Calculated properties

We ran SevenNet-l3i5 (machine-learned potential) on Co2Ge [P4/nmm] and found that its atomic volume is 12.3 Å^3/atom. When Pb4SnSe2Te3 [Imm2, orthorhombic] is calculated with r2SCAN, the atomic volume is 32.3 Å^3/atom. We ran r2SCAN on Sc2Ni4Pt4ZnAu [Pmm2, orthorhombic] and found that its atomic volume is 14.8 Å^3/atom. When Rb2TlAs [Amm2] is calculated with vdW-DF3-opt1, the atomic volume is 38.3 Å^3/atom. When Hf2Te3Se [Pm, monoclinic] is calculated with rev-vdW-DF2, the atomic volume is 29.2 Å^3/atom. When CsRbGd2Se4 [P2/m, monoclinic] is calculated with PBEsol, the atomic volume is 31.1 Å^3/atom. Experiment gives Cs2MgCl4 (Pnma) a volume of 34.72 Å³/atom (diffraction). When Cs2MgCl4 [I4/mmm] is calculated with r2SCAN, the atomic volume is 31.4 Å^3/atom. When Cd7HgO8 [Cmmm] is calculated with rev-vdW-DF2, the atomic volume is 13.5 Å^3/atom. When W2Pd [P4/nmm, tetragonal] is calculated with PET-OMat-S (machine-learned potential), the atomic volume is 15.8 Å^3/atom. We ran MACE-MPA-0+D3(BJ) (machine-learned potential) on Mg2Zn3S4Te [R3m] and found that its atomic volume is 22.3 Å^3/atom. We ran PBEsol on Zn5In2Te8 [I-4m2, tetragonal] and found that its atomic volume is 30.2 Å^3/atom. We ran PET-OMAD-S (machine-learned potential) on TlCdInBr6 [P312, trigonal] and found that its atomic volume is 33.7 Å^3/atom.